{"formula": "Ba2HfMoO6", "sg": "I4/mmm, tetragonal", "xc": "r2SCAN+U", "formation energy [eV/atom]": -3.19}
{"formula": "Be4OF6", "sg": "R3", "xc": "r2SCAN+rVV10", "calculated density [g/cm3]": 2.79, "energy above the convex hull of competing phases [meV atom⁻¹]": 53, "atomization energy per atom [eV/atom]": 5.54}
{"formula": "Rb2TiO3 (rubidium metatitanate)", "sg": "Cmcm, orthorhombic", "xc": "r2SCAN+rVV10", "mean atomic volume [A^3/atom]": 17.1}
{"formula": "zircon-type hafnium(IV) silicate", "xc": "HSE06", "formation energy [eV/atom]": -3.31, "measured": "formation enthalpy = -2050 kJ/mol (powder, 298 K, drop solution calorimetry)"}
{"formula": "Hg2As3Br", "sg": "C2/c, monoclinic", "xc": "DD-RSH-CAM with spin-orbit coupling", "offset of the lowest direct gap above the band gap calculated with DD-RSH-CAM [eV]": 0.41}
{"formula": "Li2MgF4", "sg": "R3m, rhombohedral", "xc": "r2SCAN", "calculated energy band gap [eV]": 7.81}
{"formula": "CsCaCl3", "sg": "I4/mcm", "xc": "r2SCAN+rVV10", "formation energy [eV/atom]": -2.69}
{"formula": "CsBrF6 (cesium hexafluorobromate(V))", "sg": "R-3, rhombohedral", "xc": "r2SCAN", "calculated density [g/cm3]": 3.78, "energy above the convex hull of competing phases [meV atom⁻¹]": -68, "atomization energy per atom [eV/atom]": 2.50}
{"formula": "Ta3WRe4", "sg": "Im-3m, cubic", "xc": "PBE", "formation energy [eV/atom]": -0.29}
{"formula": "LuYSc2O6", "sg": "Pmn21, orthorhombic", "xc": "HSE06", "calculated energy band gap [eV]": 6.37}
{"formula": "Ta2NbN3", "sg": "P-6m2, hexagonal", "xc": "r2SCAN", "mean atomic volume [A^3/atom]": 10.8}
{"formula": "Li4LaBr5", "sg": "R3m, rhombohedral", "xc": "HSEsol", "mean atomic volume [A^3/atom]": 21.4}